Within r2SCAN, Mo<sub>2</sub>AsP (P-6m2, No. 187) is found to have an incompressibility of 212 GPa. Experiment gives Cs2SnBr6 (Fm-3m) a bulk modulus of 11 GPa (powder, synchrotron X-ray diffraction to 20 GPa). vacancy-ordered double perovskite cesium hexabromostannate(IV) (Fm-3m, No. 225) was studied in PBEsol, where its incompressibility equals 11 GPa. RuTi (Pm-3m) (on the lattice of RuAl) was studied in r2SCAN, where its incompressibility equals 322 GPa. Within PET-OMAD-S (machine-learned potential), ZrHfN<sub>2</sub> (P4/mmm, No. 123) is found to have an incompressibility of 255 GPa. NbO (Pm-3m) was studied in PBEsol, where its incompressibility equals 265 GPa. GaTlPAs (R3m, No. 160) was studied in LDA, where its incompressibility equals 67 GPa. Within PBEsol, Ir<sub>6</sub>NbTa (Fm-3m, No. 225) is found to have an incompressibility of 354 GPa. Experimentally, Pb (Fm-3m) at ambient pressure has a bulk modulus of 42 GPa (adiabatic). Within PBEsol, face-centered cubic elemental lead (at p = 2 GPa) is found to have an incompressibility of 57 GPa. SrCa2NSb (P4/mmm) was studied in PBEsol, where its incompressibility equals 58 GPa. Within PBEsol, AlBP<sub>2</sub> (P-4m2, No. 115) (+2% uniaxial deformation along [100]) is found to have an incompressibility of 110 GPa. Within AM05, NiAs-type PtSb (P6<sub>3</sub>/mmc, No. 194) is found to have an incompressibility of 135 GPa. TiNiSb (F-43m) was studied in PBEsol, where its incompressibility equals 140 GPa. Within PBEsol, Zn<sub>4</sub>SeTe<sub>3</sub> (P-4m2, No. 115) is found to have an incompressibility of 54 GPa. 3R-copper indium oxide (at p = 6 GPa) was studied in PBEsol, where its incompressibility equals 163 GPa. Within PBEsol, MgZnO2 (P-6m2) (-3% biaxial strain in the (0001) plane) is found to have an incompressibility of 160 GPa. Ga3Sb2As (I-4m2) was studied in PET-OMAD-S (machine-learned potential), where its incompressibility equals 53 GPa. In experiments on BaO (Fm-3m), the bulk modulus is 66.2 GPa (6-coordinated). Within PBEsol, rock-salt baria (Fm-3m, No. 225) is found to have an incompressibility of 78 GPa. In the lab, PbS (Fm-3m) shows a bulk modulus of 58.6 GPa (295 K, Voigt-Reuss-Hill average of measured elastic constants). rock-salt lead monosulfide (initial space group Pmmn) was studied in LDA, where its incompressibility equals 67 GPa. ZrHf<sub>2</sub>C<sub>3</sub> (P-3m1, No. 164) was studied in PET-OMAD-S (machine-learned potential), where its incompressibility equals 225 GPa. Within PET-OMAD-S (machine-learned potential), NaMgAs (P4/nmm) is found to have an incompressibility of 32 GPa. As measured, MgS (Fm-3m) has a bulk modulus of 78.9 GPa (powder, high-pressure equation of state). Within WC, wurtzite magnesium monosulfide (P6<sub>3</sub>mc, No. 186) is found to have an incompressibility of 55 GPa. Within PET-OMAD-S (machine-learned potential), Hg<sub>4</sub>SeS<sub>3</sub> (P-43m, No. 215) is found to have an incompressibility of 55 GPa. Within PBEsol, ZnBeS<sub>2</sub> (P-4m2, No. 115) (-0.5% uniaxial deformation along [100]) is found to have an incompressibility of 89 GPa. InScN<sub>2</sub> (P-4m2, No. 115) was studied in PET-OMAD-S (machine-learned potential), where its incompressibility equals 136 GPa.